Computed values

[PET-MAD-S 1.6 (machine-learned potential)] Al2Cu3Ag2 (C2/m) (remark: without LO-TO splitting): highest zone-center phonon = 283 cm-1
[HSE06+D3] zirconium disulfide (ZrS2) (P63mc), uniaxial [11-20] strain of +3% (remark: without LO-TO splitting): highest zone-center phonon = 352 cm-1 [lab value: unstrained ZrS2 (1T trigonal (phase I), P-3m1): highest zone-centre phonon = 332.7 cm⁻¹ (powder, Raman scattering)]